According to r2SCAN+rVV10, Hf2Br6Cl (space group #12) has an average volume per atom of 30 Å³ per atom. At the r2SCAN meta-GGA level, ThAl2 (space group P6/mmm) shows an average volume per atom of 23 Å³ per atom. In experiments on it, the volume is 23.13 Å³/atom (diffraction). At the r2SCAN+U level, Ca2Fe7O12 (space group #12) shows an average volume per atom of 12 Å³ per atom. According to r2SCAN+U+rVV10, MoBr3 (space group #193) has an average volume per atom of 30 Å³ per atom. Experiment gives MoBr3 (Pmmn) a volume of 28.53 Å³/atom (diffraction). According to GGA-PBE, Hf3Ge2B4 (space group P-6m2) (no spin) has an average volume per atom of 13 Å³ per atom. According to r2SCAN meta-GGA, Cs2CrSnCl6 (space group #139) has an average volume per atom of 30 Å³ per atom. At the GGA-PBE level, CrV2O6 (space group #136) shows an average volume per atom of 10 Å³ per atom. According to r2SCAN meta-GGA, Ti2In (space group #139) has an average volume per atom of 19 Å³ per atom. At the r2SCAN meta-GGA level, BaRe2B6 (space group #71) shows an average volume per atom of 11 Å³ per atom. At the GGA-PBE level, RbTlSe2 (space group I4/mcm) shows an average volume per atom of 33 Å³ per atom. According to r2SCAN meta-GGA, Ba2CoSbO6 (space group #12) has an average volume per atom of 14 Å³ per atom. According to r2SCAN+U, Cr2VMoO8 (space group #44) has an average volume per atom of 10 Å³ per atom. According to r2SCAN meta-GGA, ScWF6 (space group #225) has an average volume per atom of 17 Å³ per atom. At the r2SCAN+rVV10 level, GaAlPoTe4 (space group #82) shows an average volume per atom of 32 Å³ per atom. At the HSE06 hybrid DFT level, Mg2HfTiN4 (space group R-3m) shows an average volume per atom of 10 Å³ per atom. At the r2SCAN meta-GGA level, Ca2Al2SiO7 (space group #4) shows an average volume per atom of 12 Å³ per atom. Measurements on Ca2Al2SiO7 (P-421m) find a volume of 12.57 Å³/atom (diffraction). At the r2SCAN+D4 level, (CH5N)(C2N2S4) (space group P1) shows an average volume per atom of 15 Å³ per atom. At the r2SCAN meta-GGA level, BaAg2TiSe4 (space group #9) shows an average volume per atom of 30 Å³ per atom. According to r2SCAN+U, LiFeSi2O6 (space group #4) has an average volume per atom of 27 Å³ per atom. When LiFeSi2O6 (C2/c) is measured, the volume is 10.39 Å³/atom (diffraction). According to GGA-PBEsol, Pa3Os2RhP3 (space group #156) has an average volume per atom of 18 Å³ per atom. According to r2SCAN meta-GGA, YbTaO2N (space group Pnma) has an average volume per atom of 12 Å³ per atom. According to HSE06 hybrid DFT, zircon-type LuPO4 (space group I41/amd) has an average volume per atom of 12 Å³ per atom. In the lab, it shows a volume of 11.44 Å³/atom (298 K, diffraction). According to r2SCAN+U, LiTiO2 (space group #227) (no spin) has an average volume per atom of 9 Å³ per atom. At the r2SCAN meta-GGA level, ThTeSe (space group #198) shows an average volume per atom of 34 Å³ per atom. According to r2SCAN meta-GGA, Os4Pt4In2P (space group #123) has an average volume per atom of 16 Å³ per atom. At the r2SCAN meta-GGA level, LaFe2Ge2 (space group I4/mmm) shows an average volume per atom of 18 Å³ per atom. At the LAK level, Li6AlP3 (space group Cm) shows an average volume per atom of 15 Å³ per atom. According to r2SCAN meta-GGA, NaFeS2 (space group #8) has an average volume per atom of 22 Å³ per atom. Experiment gives NaFeS2 (I222) a volume of 22.84 Å³/atom (diffraction). At the r2SCAN+U level, HgBeCrF4 (space group P4/n) shows an average volume per atom of 17 Å³ per atom. At the r2SCAN meta-GGA level, SmFe2Co3 (space group #191) shows an average volume per atom of 14 Å³ per atom. According to r2SCAN+rVV10, Tl2HgTiSe4 (space group #121) has an average volume per atom of 27 Å³ per atom. According to r2SCAN meta-GGA, KAuS2 (space group Pbam) has an average volume per atom of 25 Å³ per atom.